Ga2NP in P-3m1, pressure: 4.5 GPa by rVV10 → a-axis length 3.230 angstrom, c-axis lattice parameter 14.63 angstrom, mass density 4.634 g/cc, ⟨dNN⟩ 2.139 angstrom, shortest N–neighbor distance in the first coordination shell 1.865 angstrom, longest N bond length in the first coordination shell 1.865 angstrom
SnSi5 in Imm2, -3% equibiaxial strain in (001) by DFT (PBEsol) → a-axis length 3.846 angstrom, lattice parameter b 11.54 angstrom, c-axis lattice parameter 5.768 angstrom, mass density 3.364 g/cc, ⟨dNN⟩ 2.359 angstrom, shortest Sn–neighbor distance in the first coordination shell 2.533 angstrom
ordered Ta0.5Nb0.5C in R-3m by DFT (PBE) → a-axis length 3.166 angstrom, c-axis lattice parameter 15.52 angstrom, mass density 11.02 g/cc, ⟨dNN⟩ 2.234 angstrom
LaNi2Ge2 in I4/mmm by DFT (PBEsol) → a-axis length 4.154 angstrom, c-axis lattice parameter 9.785 angstrom, mass density 7.900 g/cc, ⟨dNN⟩ 2.533 angstrom, shortest Ni–neighbor distance in the first coordination shell 2.364 angstrom, longest Ni bond length in the first coordination shell 2.364 angstrom; vs experimental value: a = 4.187, c = 9.918 Å (CeAl2Ga2 type)
B2 nickel monoaluminide by DFT (PBE) → a-axis length 2.893 angstrom, mass density 5.879 g/cc, ⟨dNN⟩ 2.505 angstrom; vs experimental value: a = 2.88 Å, density 5.86 g/cm³
Nb2VN3 in Immm, pressure: 4.5 GPa by DFT (PBEsol) → a-axis length 3.014 angstrom, lattice parameter b 4.289 angstrom, c-axis lattice parameter 9.061 angstrom, mass density 7.903 g/cc, ⟨dNN⟩ 2.106 angstrom, shortest V–neighbor distance in the first coordination shell 2.065 angstrom
Ti5NbC3N3 in Cm, -1.6% uniaxial strain along [100] by r2SCAN meta-GGA → a-axis length 9.966 angstrom, lattice parameter b 3.061 angstrom, c-axis lattice parameter 8.641 angstrom, mass density 5.696 g/cc, ⟨dNN⟩ 2.111 angstrom, shortest C–neighbor distance in the first coordination shell 2.064 angstrom
MgHfZr2 in Pmm2, pressure: 8 GPa by DFT (PBEsol) → a-axis length 2.983 angstrom, lattice parameter b 5.038 angstrom, c-axis lattice parameter 5.356 angstrom, mass density 7.947 g/cc, ⟨dNN⟩ 2.983 angstrom, shortest Zr–neighbor distance in the first coordination shell 2.983 angstrom
Ni3Cu3Sn2 in Pmm2 by DFT (PBE) → a-axis length 4.308 angstrom, lattice parameter b 5.429 angstrom, c-axis lattice parameter 4.680 angstrom, mass density 9.164 g/cc, ⟨dNN⟩ 2.613 angstrom, shortest Cu–neighbor distance in the first coordination shell 2.552 angstrom
GaBNAs in P-6m2, uniaxial strain ε = +2% along [11-20] by PBE+D3(BJ) → a-axis length 3.294 angstrom, c-axis lattice parameter 6.762 angstrom, mass density 4.371 g/cc, ⟨dNN⟩ 1.905 angstrom, shortest B–neighbor distance in the first coordination shell 1.905 angstrom, longest B bond length in the first coordination shell 1.919 angstrom
ordered CoGe0.25Si0.75 in R3 by DFT (PBEsol) → a-axis length 6.256 angstrom, c-axis lattice parameter 7.713 angstrom, mass density 7.483 g/cc, ⟨dNN⟩ 2.313 angstrom
MoCrAl in I4mm by DFT (PBEsol) → a-axis length 3.067 angstrom, c-axis lattice parameter 8.797 angstrom, mass density 7.021 g/cc, ⟨dNN⟩ 2.545 angstrom
SrIrCd4 in Pmma, -1.5% biaxial strain in the (001) plane by DFT (PBEsol) → a-axis length 8.405 angstrom, lattice parameter b 4.256 angstrom, c-axis lattice parameter 7.607 angstrom, mass density 8.902 g/cc, ⟨dNN⟩ 2.775 angstrom, shortest Cd–neighbor distance in the first coordination shell 2.639 angstrom
Co2PtNi2 in R3m by DFT (PBEsol) → a-axis length 2.568 angstrom, c-axis lattice parameter 30.55 angstrom, mass density 12.28 g/cc, ⟨dNN⟩ 2.458 angstrom, shortest Ni–neighbor distance in the first coordination shell 2.446 angstrom, longest Ni bond length in the first coordination shell 2.640 angstrom
SrNiSi2O6 in C2/c by PBE+U → a-axis length 9.942 angstrom, lattice parameter b 9.275 angstrom, c-axis lattice parameter 5.319 angstrom, β (conventional cell) 105.1 °
Ti2IrPdSi4 in Pm, +1.5% equibiaxial strain in (001) by r2SCAN meta-GGA → a-axis length 4.847 angstrom, lattice parameter b 3.955 angstrom, c-axis lattice parameter 6.214 angstrom, mass density 7.183 g/cc, ⟨dNN⟩ 2.470 angstrom, shortest Si–neighbor distance in the first coordination shell 2.416 angstrom
LaNiSi in I41md by DFT (PBE) → a-axis length 4.189 angstrom, c-axis lattice parameter 14.02 angstrom, mass density 6.091 g/cc, ⟨dNN⟩ 2.607 angstrom; vs experimental value: a = 4.18, c = 14.078 Å (powder XRD)
Nb3Au in Pm-3n, -2% uniaxial strain along [111] by r2SCAN meta-GGA → a-axis length 5.207 angstrom, mass density 11.20 g/cc, ⟨dNN⟩ 2.678 angstrom, shortest Nb–neighbor distance in the first coordination shell 2.604 angstrom, longest Nb bond length in the first coordination shell 3.252 angstrom, average lateral strain 0.809 %; vs experimental value: unstrained Nb3Au (Pm-3n): a = 5.203 Å
BiInO2Se in P2/m, at 10 GPa by DFT (PBEsol) → a-axis length 4.858 angstrom, lattice parameter b 3.242 angstrom, c-axis lattice parameter 5.663 angstrom, mass density 8.414 g/cc, ⟨dNN⟩ 2.274 angstrom, mean Bi-site bond distance (CN = 2) 2.218 angstrom
CsCu2Br3 in Cmcm, pressure: 1 GPa by DFT (PBEsol) → a-axis length 9.465 angstrom, lattice parameter b 11.93 angstrom, c-axis lattice parameter 5.557 angstrom, mass density 5.290 g/cc, ⟨dNN⟩ 2.615 angstrom, shortest Cu–neighbor distance in the first coordination shell 2.424 angstrom; vs experimental value: CsCu2Br3 (Cmcm): a = 9.871, b = 12.348, c = 5.813 Å (diffraction, on the paper's own axes)
TiSiC2 in P63mc, +3% equibiaxial strain in (0001) by DFT (PBE) → a-axis length 3.334 angstrom, c-axis lattice parameter 10.11 angstrom, mass density 3.414 g/cc, ⟨dNN⟩ 1.937 angstrom, shortest Ti–neighbor distance in the first coordination shell 2.002 angstrom, longest Ti bond length in the first coordination shell 2.124 angstrom
CsGeI2Br in Pmmm by DFT (PBE) → a-axis length 4.478 angstrom, lattice parameter b 5.527 angstrom, c-axis lattice parameter 8.206 angstrom, mass density 4.409 g/cc, ⟨dNN⟩ 3.150 angstrom, shortest Br–neighbor distance in the first coordination shell 2.764 angstrom
BaCoF4 in Cmc21, -0.5% equibiaxial strain in (001) by r2SCAN meta-GGA → a-axis length 4.166 angstrom, lattice parameter b 14.36 angstrom, c-axis lattice parameter 5.924 angstrom, mass density 5.102 g/cc, ⟨dNN⟩ 2.115 angstrom, shortest Ba–neighbor distance in the first coordination shell 2.632 angstrom; vs experimental value: BaCoF4 (Cmc21): a = 4.217, b = 14.657, c = 5.866 Å (296 K, diffraction, on the paper's own axes); unstrained BaCoF4 (Cmc21): density 4.98 g/cm³ (single crystal)
NiCo2As2Cl2 in Cm by DFT (PBEsol) → a-axis length 11.41 angstrom, lattice parameter b 6.622 angstrom, c-axis lattice parameter 6.972 angstrom, mass density 6.020 g/cc, ⟨dNN⟩ 2.208 angstrom, β (conventional cell) 123.7 °